{"compound": "orthorhombic LiV2Mo4N8", "space_group": "Pbam, orthorhombic", "method": "r2SCAN meta-GGA", "mass density [g/cm³]": 6.90, "decomposition energy (negative if stable) [meV/atom]": 22, "cohesive energy [eV/atom]": 5.63, "DOS at the Fermi level [per eV per atom]": 0.33}
{"compound": "Cu5FeSc2Ga3AlO13", "space_group": "P3m1", "method": "r2SCAN+U", "mass density [g/cm³]": 5.30, "decomposition energy (negative if stable) [meV/atom]": 78}
{"compound": "LaFeZn2Ga4", "space_group": "P-4m2", "method": "DFT (PBEsol)", "maximum on-site magnetic moment [Bohr magnetons]": 2.01, "magnetic polarization J [T]": 0.00, "magnitude of the spin polarization at the Fermi level [%]": 0.00, "energetic preference for ferromagnetism over the lowest-lying alternative ordering [meV per magnetic atom]": -46}
{"compound": "Ca3MnN3", "space_group": "Cmcm", "system": "double counting: following, bands: pbesol, kelvin: 600", "method": "PBEsol+DMFT at 600 K, paramagnetic", "PM-state E_gap (DMFT) [eV]": 0.3, "long-time local moment from DMFT [Bohr magnetons]": 2.02, "instantaneous local moment from dynamical mean-field theory [Bohr magnetons]": 2.47}
{"compound": "monoclinic TlCuFe2Se2S2", "space_group": "P2, monoclinic", "method": "HSE06 hybrid DFT", "calculated E_g^dir [eV]": 1.96, "calculated band gap including spin-orbit coupling [eV]": 1.94}
{"compound": "NiSi2Sb", "space_group": "P4/nmm", "method": "r2SCAN+rVV10", "calculated band gap [eV]": 0.00}
{"compound": "monoclinic Li5RuO4", "space_group": "C2/m, monoclinic", "method": "r2SCAN meta-GGA", "maximum on-site magnetic moment [Bohr magnetons]": 1.70, "magnetic polarization J [T]": 0.00, "energetic preference for ferromagnetism over the lowest-lying alternative ordering [meV per magnetic atom]": -8}
{"compound": "monoclinic ZrO(CO3)", "space_group": "P2_1/c, monoclinic", "method": "r2SCAN+rVV10", "magnetic moment per atom [μB/atom]": 0.00}
{"compound": "PuCmFe4", "space_group": "R-3m", "method": "r2SCAN meta-GGA", "mean atomic volume [Å3/atom]": 16.5}
{"compound": "monoclinic Ba2LuO3(O2)", "space_group": "C2/m, monoclinic", "method": "r2SCAN meta-GGA", "mean atomic volume [Å3/atom]": 16.3}
{"compound": "orthorhombic LaAu2InO4", "space_group": "Pbcn, orthorhombic", "method": "r2SCAN meta-GGA", "mean atomic volume [Å3/atom]": 16.9}
{"compound": "monoclinic GaAl3N4", "space_group": "Pm, monoclinic", "method": "HSE06 hybrid DFT", "calculated band gap [eV]": 4.95, "experiment": "GaAl3N4 (alloy, P63mc): band gap 5.2 eV (film, doped, 295 K, photoluminescence)"}
{"compound": "hexagonal Y3NiBSe7", "space_group": "P6_3, hexagonal", "system": "double counting: following, bands: pbesol, kelvin: 600", "method": "PBEsol+DMFT at 600 K", "share of the density of states projected onto magnetic ions at the poorer edge of that gap [%]": 22}
{"compound": "triclinic Cu2MoTe5", "space_group": "P1, triclinic", "method": "r2SCAN+rVV10", "formation energy per atom [eV/atom]": -0.10}
{"compound": "triclinic Mn2GeWO6", "space_group": "P-1, triclinic", "method": "HSE06 hybrid DFT", "calculated E_g^dir [eV]": 1.55, "mass density [g/cm³]": 7.02, "decomposition energy (negative if stable) [meV/atom]": 139}
{"compound": "monoclinic GeSi2Te5", "space_group": "P2_1/c, monoclinic", "method": "HSE06+D3", "calculated E_g^dir [eV]": 1.40, "mass density [g/cm³]": 5.33}
{"compound": "rhombohedral TiC6", "space_group": "R-3m, rhombohedral", "system": "(01-15) surface", "method": "r2SCAN meta-GGA", "work function φ [eV]": 4.04}
{"compound": "hexagonal SrYO(BO3)", "space_group": "P-62m, hexagonal", "method": "r2SCAN meta-GGA", "mean atomic volume [Å3/atom]": 14.2}
{"compound": "orthorhombic PO2", "space_group": "Cmce, orthorhombic", "method": "r2SCAN+rVV10", "formation energy per atom [eV/atom]": -1.87}
{"compound": "orthorhombic MgSiO3 perovskite", "system": "compare: structure", "method": "RPBE against the same structure relaxed again", "E − E_ref (RPBE, ref: lower-energy structure in the trial report) [meV/atom]": 259}
{"compound": "monoclinic AgCuSb2Te2S2", "space_group": "Pm, monoclinic", "method": "HSE06 hybrid DFT", "calculated E_g^dir [eV]": 1.31, "calculated band gap including spin-orbit coupling [eV]": 1.05}
{"compound": "hexagonal Y2ZrBi2Se", "space_group": "P6_3/mmc, hexagonal", "system": "(10-14) surface", "method": "r2SCAN meta-GGA", "work function φ [eV]": 3.50}
{"compound": "PdBe", "space_group": "P213", "system": "(100) surface", "method": "r2SCAN meta-GGA", "specific surface energy [J/m²]": 1.69}
{"compound": "orthorhombic NaMnF3", "space_group": "Pnma, orthorhombic", "method": "r2SCAN+U", "formation energy per atom [eV/atom]": -2.97}
{"compound": "tetragonal Mn2PtTe", "space_group": "I4/mmm, tetragonal", "system": "(001) surface", "method": "r2SCAN+rVV10", "work function φ [eV]": 4.98}
{"compound": "cubic SiO2", "space_group": "Pa-3, cubic", "method": "r2SCAN0", "mean atomic volume [Å3/atom]": 15.5, "experiment": "SiO2 (P3221): volume 12.55 Å³/atom (diffraction)"}
{"compound": "trigonal BaOs2O6", "space_group": "P-31m, trigonal", "method": "HSE06 hybrid DFT", "formation energy per atom [eV/atom]": -1.51}
{"compound": "hexagonal Ta2Mn3Ge", "space_group": "P6_3/mmc, hexagonal", "system": "double counting: fixed, bands: r2scan, kelvin: 600", "method": "r2SCAN+DMFT at 600 K with a fixed double counting, paramagnetic", "PM-state E_gap (DMFT) [eV]": 0.0, "maximum persistent local moment μ_loc (one Cartesian component, paramagnetic DMFT) [Bohr magnetons]": 1.00, "maximum DMFT instantaneous local moment √⟨m_z²⟩ [Bohr magnetons]": 2.16}
{"compound": "NiFeCrO4", "space_group": "Imma", "system": "start: r²SCAN", "method": "spin-polarised G₀W₀@r2SCAN (with PBEsol+U's spin-orbit coupling added)", "spin–orbit-corrected G₀W₀(r²SCAN) bandgap [eV]": 2.23, "conduction band edge spin splitting (r2SCAN+G0W0 with SOC) [eV]": 1.16, "energy of the lowest unoccupied d level above the conduction band minimum (G0W0 on r2SCAN, with SOC) [eV]": 0.00}
{"compound": "orthorhombic Hf7Si", "space_group": "Fmmm, orthorhombic", "method": "r2SCAN meta-GGA", "magnetic moment per atom [μB/atom]": 0.00}
{"compound": "MgTi(BO3)2", "space_group": "R-3", "method": "HSE06 hybrid DFT", "calculated E_g^dir [eV]": 4.69}
{"compound": "rhombohedral Gd3InO6", "space_group": "R-3, rhombohedral", "method": "r2SCAN meta-GGA", "shear modulus μ [GPa]": 55, "Young modulus [GPa]": 147}